Computed values

tetragonal NaBe4As3 in #123 was studied in PBE0-1/3, where its calculated band gap E_g equals 1.89 eV.
Within PBEsol+DMFT, tetragonal K2NiH4 in #139 is found to have a largest long-lived d-shell local moment in the paramagnetic state of 0.034 μ_B, a max. d-shell μ_inst of 0.967 μ_B and a m*/m_band of 1.228.
Within DFT-PBEsol, tetragonal LiZr4TiGe4 in #83 is found to have a V/N of 18.0 Å3/atom.
triclinic GaAlBAs2P in #1 (P1 order with 56% unlike pairs) was studied in hybrid DFT (HSE06), where its density ρ equals 4.271 g cm⁻³, its mean nearest-neighbor separation equals 2.242 Å, its unit cell dimension a equals 7.399 Å, its lattice parameter b equals 7.415 Å and its length of lattice vector c equals 8.585 Å.
orthorhombic MgReS4 in #65 was studied in DFT (r2SCAN), where its V/N equals 20.2 Å3/atom.
tetragonal Mo2Ag2CuAl3 in #99 was studied in PET-OMat-S (machine-learned potential), where its V/N equals 15.5 Å3/atom.
Within PET-OMat-S (machine-learned potential), Hg3ZnSTe3 in R3m is found to have a V/N of 32.5 Å3/atom.
Measurements on HgS (phase not stated) find a formation enthalpy of -58.2 kJ/mol (298 K). Within DFT (r2SCAN), trigonal HgS in #156 is found to have a formation energy of -0.19 eV per atom.
Within DFT-PBEsol, VNb5Sn2 in P-4m2 (+0.8% biaxial strain in the (100) plane) (remark: doubtful: the cells may differ in a second way, such as a distortion that only some of them made, so their differences needn't come from the stated change) is found to have a near-Fermi-level density of states (DOS, window half-width ≈ 0.2 eV) of 1.373 states/eV per atom, a ΔE vs. the undeformed cell of 0.128 meV per atom and a mean biaxial stress (tension positive) of 1.723 GPa.
Within HSE06+D3(BJ), orthorhombic LiO2Br in #63 (on the lattice of LiO2Cl) is found to have a calculated band gap E_g of 3.23 eV.
Within DFT (r2SCAN), tetragonal Ba2TcSe4 in #139 is found to have a near-Fermi-level density of states (DOS, window half-width ≈ 0.2 eV) of 0.576 states/eV per atom.
BaPdS2O in Cmcm was studied in hybrid DFT (HSE06), where its calculated band gap E_g equals 0.00 eV.
Within DFT (r2SCAN), tetragonal GeSe2 in #122 (-1% biaxial strain in the (110) plane) is found to have a V/N of 27.9 Å3/atom.
tetragonal NaIn3Sb2Te2 in #115 was studied in DFT (LDA), where its calculated band gap E_g equals 0.00 eV.
monoclinic ZrNbIr10 in #12 was studied in hybrid DFT (HSE06), where its near-Fermi-level density of states (DOS, window half-width ≈ 0.4 eV) equals 0.515 states/eV per atom.
tetragonal Ti3Pd5 in #123 (+2.4% uniaxial strain along [100], other dimensions held) was studied in EAM (force field), where its ΔE vs. the undeformed cell equals 4.425 meV per atom and its uniaxial stress (tension positive) equals 3.560 GPa.
perovskite-type Mn4C (+1.2% uniaxial strain along [001]) was studied in DFT-PBEsol (remark: doubtful), where its density ρ equals 7.404 g cm⁻³, its mean nearest-neighbor separation equals 2.017 Å, its minimum first-shell coordination distance d_min of C equals 1.858 Å, its maximum first-shell C–neighbour separation r_max equals 1.883 Å and its mean transverse normal strain equals -0.140 %.
Within DFT-PBEsol, orthorhombic BaSi2 (+1.5% biaxial strain in the (010) plane, other dimensions held) is found to have an electron band mass of 0.35 mₑ.
tetragonal U2CoC2 in #139 was studied in MACE-MPA-0 (machine-learned potential), where its softest optical mode frequency at q = 0 (negative if unstable) equals 78.59 cm-1.
monoclinic Co3AgCu4 in #8 was studied in PBEsol+DMFT, where its largest long-lived d-shell local moment in the paramagnetic state equals 1.196 μ_B, its max. d-shell μ_inst equals 1.702 μ_B and its m*/m_band equals 2.978.
Within DFT (r2SCAN), MnW3Co8 in P-4m2 is found to have a density ρ of 12.25 g cm⁻³, a mean nearest-neighbor separation of 2.461 Å, a unit cell dimension a of 4.691 Å, a length of lattice vector c of 6.638 Å and a mean bond length between the Mn site and its 16 nearest neighbours of 2.781 Å.
When CH4N2O (P-421m) is measured, the volume is 9.44 Å³/atom (diffraction). Within r²SCAN+D3(BJ), urea (CH4N2O) is found to have a V/N of 8.8 Å3/atom.
rhombohedral KIrF6 in #166 was studied in SevenNet-0 (machine-learned potential), where its softest optical mode frequency at q = 0 (negative if unstable) equals -41.91 cm-1.
Within DFT-PBEsol, Ti2NbCu6Al3 in P4/mmm is found to have a V/N of 13.4 Å3/atom.
Within PBEsol+DMFT, tetragonal Mg2HfZrRh2Ga2 in #115 (P-4m2 order with 33% unlike pairs) is found to have a largest long-lived d-shell local moment in the paramagnetic state of 0.037 μ_B, a max. d-shell μ_inst of 1.196 μ_B and a m*/m_band of 1.035.
trigonal Mg2CdZnS4 in #156 (+2.4% biaxial strain in the (0001) plane) was studied in DFT-PBEsol, where its electron band mass equals 0.20 mₑ.
In the lab, unstrained AgAlS2 (I-42d) shows a band gap of 3.13 eV (single crystal, room-temperature gap). Within vdW-DF2, chalcopyrite AgAlS2 in I-42d (+1.5% shear strain between [110] and [001]) is found to have a calculated band gap E_g of 1.66 eV.
orthorhombic TiAu4 in #62 was studied in DFT (r2SCAN), where its V/N equals 17.0 Å3/atom.
hexagonal TiNb2AlC2 in #194 was studied in DFT-PBEsol, where its V/N equals 12.8 Å3/atom.
tetragonal HfTiGe in #129 (+1% biaxial strain in the (110) plane) was studied in rMS-RPBEl, where its V/N equals 17.9 Å3/atom.
Within rigid-ion Morse (force field), tetragonal BaSr3Zr4O12 in #111 is found to have a softest optical mode frequency at q = 0 (negative if unstable) of -36.19 cm-1.
Within PET-OMAD-S (machine-learned potential), tetragonal Zr4N5 in #87 (-0.8% biaxial strain in the (001) plane) is found to have a V/N of 12.7 Å3/atom.